Computed values

Y₂CuGa [Fm-3m] / rSCAN / ΔEf: -0.48 eV per atom
Na₂PdS₂ [Immm] / DFT (PBEsol) / ΔEf: -0.86 eV per atom
BeMg2Zn2Te5 [R3m] / hybrid DFT (HSE06) / calculated band gap: 2.59 eV
Mg2Cd2ZnSe5 [Imm2] / HLE17 / calculated band gap: 2.31 eV
CdZn₃Se₄ [Pm] / PBEsol+D3(BJ) / ΔEf: -0.48 eV per atom
GaAl₂N₃ [Immm] / DFT (PBEsol) / calculated direct band gap: 2.803 eV [experiment: GaAl2N3 (alloy, P63mc): band gap = 4.87 eV (film, optical transmittance and reflectance)]
PbSi₂Ge₂ [Cm] / DFT (PBEsol) / calculated band gap: 0.00 eV
cubic manganese hexafluorozirconate / r²SCAN+rVV10 / average volume per atom: 17.3 Å^3/atom
YGe₃ [Cmcm], -2% strain applied along the [010] axis / CHGNet 0.3.0 (machine-learned potential) / minimum optical phonon frequency ω_min at the Γ point (imaginary modes negative): -26.36 cm-1
cubic CdO2 [Pa-3] / DFT (PBEsol) / minimum optical phonon frequency ω_min at the Γ point (imaginary modes negative): 78.95 cm-1 / average ε∞: 4.560 / zero-frequency electronic refractive index (directional average): 2.135 / optical birefringence (extraordinary minus ordinary): 0.000
Sc₂In₂AlN₅ [R3m] / DFT (PBEsol) / θD from elastic constants: 644.3 K
LiAgAl₂Te₄ [I-4] / DFT (LDA) / average volume per atom: 28.6 Å^3/atom